First-principles data

According to HSE06 hybrid DFT, trigonal ScGaAl2N4 (No. 156) (-1.5% uniaxial deformation along [0001]) has a theoretical energy gap of 4.20 eV.
According to r2SCAN meta-GGA, LaAg3Zn2 (P6/mmm) has a theoretical energy gap of 0.00 eV.
According to HSE06 hybrid DFT, Ge5S2Se6Te2 (P3m1) has a theoretical energy gap of 0.00 eV.
According to rSCAN, tetragonal AgPdZn2 (No. 123) has a theoretical energy gap of 0.00 eV.
According to r2SCAN meta-GGA, tetragonal Al5As4Sb (No. 82) (-1.6% uniaxial deformation along [001]) has a theoretical energy gap of 1.57 eV.
At the r2SCAN meta-GGA level, rhombohedral Y6NbS12 (No. 148) shows a theoretical energy gap of 0.00 eV.
According to r²SCAN+D4, InAsS3 (C2/m) (on the lattice of InSbS3) has a theoretical energy gap of 1.22 eV.
At the HSEsol level, hexagonal perovskite Ba5Ta4O15 (biaxially strained by +2% in the (0001) plane) shows a theoretical energy gap of 4.31 eV. Experiment gives unstrained Ba5Ta4O15 (P-3m1) a band gap of 3.98 eV (powder, UV-vis diffuse reflectance).
According to HSE06 hybrid DFT, PtTiGeSi (Pmn21) has a theoretical energy gap of 0.00 eV.
According to DFT (PBEsol), Ag2AsGaO4 (P-3m1) has a theoretical energy gap of 0.48 eV.
At the LDA (VWN) level, SrZn4Si3 (P4/mmm) shows a theoretical energy gap of 0.00 eV.
At the HSE06 hybrid DFT level, orthorhombic CrMo2Os6Si3 (No. 71) (keeping the CrMo2Fe6Si3 lattice) shows a theoretical energy gap of 0.00 eV.
According to TASK, triclinic Zn2TeS (No. 1) has a theoretical energy gap of 2.46 eV. Experimentally, ZnS0.5Te0.5 (alloy) has a band gap of 2.36 eV.
According to DD-RSH-CAM, rhombohedral Sc3In3GaN7 (No. 160) (remark: doubtful: the step to a band edge, which was taken from another method's bands, may not hold here) has a theoretical energy gap of 1.95 eV.
At the MN15-L level, tetragonal Ta2Se (No. 129) (-0.8% uniaxial deformation along [110]) shows a theoretical energy gap of 0.00 eV. Experiment gives unstrained Ta2Se (P4/nmm) a band gap of 0 eV (a metal, no gap).
At the r²SCAN+rVV10 level, tetragonal MoIr2Cu (No. 123) shows a theoretical energy gap of 0.00 eV.
At the HSE06 hybrid DFT level, rhombohedral In3Al4P3As4 (No. 160) shows a theoretical energy gap of 1.65 eV.
According to HSE06 hybrid DFT, MoPt2 (Immm) (-1.5% uniaxial strain along [100]) has a theoretical energy gap of 0.00 eV.
At the r2SCAN meta-GGA level, rhombohedral Sc3Pb2 (No. 166) shows a theoretical energy gap of 0.00 eV.
According to r2SCAN meta-GGA, orthorhombic HfAuAgZn (No. 44) has a theoretical energy gap of 0.00 eV.
At the HSE06 hybrid DFT level, SiGe (P-6m2) (+3.6% shear strain between [0001] and [11-20]) shows a theoretical energy gap of 0.84 eV. In experiments on Si0.5Ge0.5 (alloy, amorphous), the optical gap is 1.45 eV (film, hydrogenated a-Si,Ge:H, about 50 at.% Ge, glow discharge, Tauc plot).
At the HSEsol level, rhombohedral Sr3Lu4O9 (No. 146) shows a theoretical energy gap of 4.85 eV.
At the r²SCANh level, monoclinic CsAgO2 (No. 15) (keeping the RbAgO2 lattice) shows a theoretical energy gap of 2.40 eV.
According to r2SCAN meta-GGA, trigonal InGa3PBi3 (No. 156) has a theoretical energy gap of 0.00 eV.
According to WC, SrBa3S4 (P4/mmm) has a theoretical energy gap of 1.98 eV.
At the GW (G₀W₀@r²SCAN) level, trigonal HfSeS (No. 156) shows a theoretical energy gap of 1.71 eV.
At the HSE06 hybrid DFT level, monoclinic ZrGe (No. 8) (pressure: 3 GPa) shows a theoretical energy gap of 0.00 eV. Measurements on ZrGe (Pnma) at ambient pressure find a band gap of 0 eV (metallic, no gap).
At the HSE06 hybrid DFT level, orthorhombic KCN (No. 59) ([001], [100] shear strain component = +2.25%) shows a theoretical energy gap of 6.90 eV.
According to AM05, monoclinic KC2O2 (No. 12) has a theoretical energy gap of 2.66 eV.
According to B3LYP, tetragonal SnZn4Se5 (No. 82) has a theoretical energy gap of 2.47 eV.
According to WC, wurtzite MgSe (No. 186) has a theoretical energy gap of 2.52 eV. Experiment gives MgSe (zincblende, F-43m) a band gap of 4.0 eV.
At the r²SCANh level, orthorhombic HgSe (No. 62) shows a theoretical energy gap of 0.91 eV. As measured, HgSe (F-43m) has a band gap of 0.0 eV (zero-gap material).